MACE-MPA-0 (machine-learned potential) predicts that Mg₂AsI (space group R3m) (-1.5% axial strain in the [11-20] direction) (remark: without LO-TO splitting) has a highest Γ-point phonon frequency of 334 cm-1.
LDA predicts that Ge₂P₂Te₅ (space group P-3m1) has a calculated band gap of 0.21 eV.
GGA-PBE predicts that Na₃AsS₄ (space group P-42₁c) (ε_biax = -2.4% in the (100) plane) has a calculated band gap of 1.40 eV.
GLLB-SC gives Hf₃Si₃N₈ (space group C2) an electron effective mass m* of 0.73 m_e.
LDA predicts that IrHf2NbO8 (space group Cmm2) (-1.2% uniaxial strain along [100]) has an average volume per atom of 11.5 Å^3/atom.
SevenNet-l3i5 (machine-learned potential) gives TlO4Cl (space group F-43m) (+0.75% biaxial strain in the (110) plane) an average volume per atom of 19.8 Å^3/atom. When unstrained TlO4Cl (F-43m) is measured, the volume is 18.36 Å³/atom (diffraction).
optB86b-vdW predicts that CdSnO2 (space group P4mm) (remark: doubtful: it includes the strain energy of another functional's geometry) has a ΔHf of -1.07 eV atom⁻¹.
r²SCAN gives cubic SrVO₃ (ferromagnetic order) (remark: doubtful) an average volume per atom of 11.4 Å^3/atom. In experiments on SrVO3 (Pm-3m), the volume is 11.33 Å³/atom (diffraction).
r²SCAN+D3(BJ) gives ZrSnS₂Se₂ (space group Cm) a minimum distance from Se to its nearest neighbors of 2.671 Å and a longest Se–neighbour distance in the first coordination sphere of 2.771 Å.
MACE-MPA-0 (machine-learned potential) predicts that LiC (space group Immm) (+3% biaxial strain in the (001) plane) (remark: without LO-TO splitting) has a highest Γ-point phonon frequency of 1764 cm-1. Experimentally, unstrained LiC (Immm) has a highest zone-centre phonon of 1872 cm⁻¹ (powder, Raman at room temperature).
HSE06@PBE predicts that SnHf3Se8 (space group P-4) has a calculated band gap of 2.14 eV.
PET-OMAD-S (machine-learned potential) predicts that Y₂CdS₄ (space group I-42d) has an incompressibility of 42 GPa.
GGA-PBE predicts that CuBiS₂ (space group P3m1) has a DOS within ~0.2 eV of EF of 0.552 states/eV per atom and a mean Fermi speed of 3.849 10⁵ m/s.
LDA gives Sc3AlGe (space group Pm-3m) an average volume per atom of 23.8 Å^3/atom.
PBE+D3(BJ) gives Nb₂O₃Se (space group P3m1) (ε_biax = -3% in the (0001) plane) an average volume per atom of 13.5 Å^3/atom.
GGA-PBE predicts that SiO₂ (space group P6₃22) (ε_biax = +1.2% in the (0001) plane) (remark: without LO-TO splitting) has a highest Γ-point phonon frequency of 1225 cm-1. Experiment gives unstrained SiO2 (rutile (stishovite), P42/mnm) a highest zone-centre phonon of 967 cm⁻¹ (Raman scattering).
GGA-PBEsol predicts that PbCdSSe (space group P3m1) (+1% axial strain in the [11-20] direction) (remark: doubtful) has an electron effective mass m* of 0.28 m_e.
PET-OMAD-S (machine-learned potential) gives WMo₂C₃ (space group P-6m2) (external pressure of 3 GPa) an average volume per atom of 10.1 Å^3/atom.
LDA predicts that tetragonal PbO has a second-order elastic constant C33 of 21.03 GPa, a second-order elastic constant C44 of 17.72 GPa and a Poisson's ratio (Voigt–Reuss–Hill average) of 0.303.
GGA-PBE predicts that Bi2RuFeO6 (space group R3) (-4.5% biaxial strain in the (0001) plane, other dimensions held) (remark: doubtful) has a DOS within ~0.2 eV of EF of 0.643 states/eV per atom and a spin polarization P close to the Fermi level of 30.47 %.
r²SCAN predicts that MgAg₂In (space group Fm-3m) has a density of states at the Fermi energy of 0.196 states/eV per atom and a mean Fermi speed of 14.65 10⁵ m/s.
PET-OMat-S (machine-learned potential) predicts that ordered Sc₀.₇₅Ga₀.₂₅N (space group R-3m) (using the Sc₃InN₄ cell parameters) has a shear modulus (VRH average) of 47.87 GPa, an E_Hill of 129.4 GPa, a second-order elastic constant C11 of 306.6 GPa, a second-order elastic constant C12 of 90.86 GPa, a second-order elastic constant C13 of 42.94 GPa and a second-order elastic constant C33 of 339.3 GPa.
GGA-PBE predicts that 4H-Ag (space group P63/mmc) (started as P63/mmc) (remark: doubtful) has a mean Fermi speed of 13.64 10⁵ m/s.
GGA-PBEsol gives La₂RuAlO₆ (space group P4/mmm) (external pressure of 6 GPa) an average volume per atom of 11.1 Å^3/atom.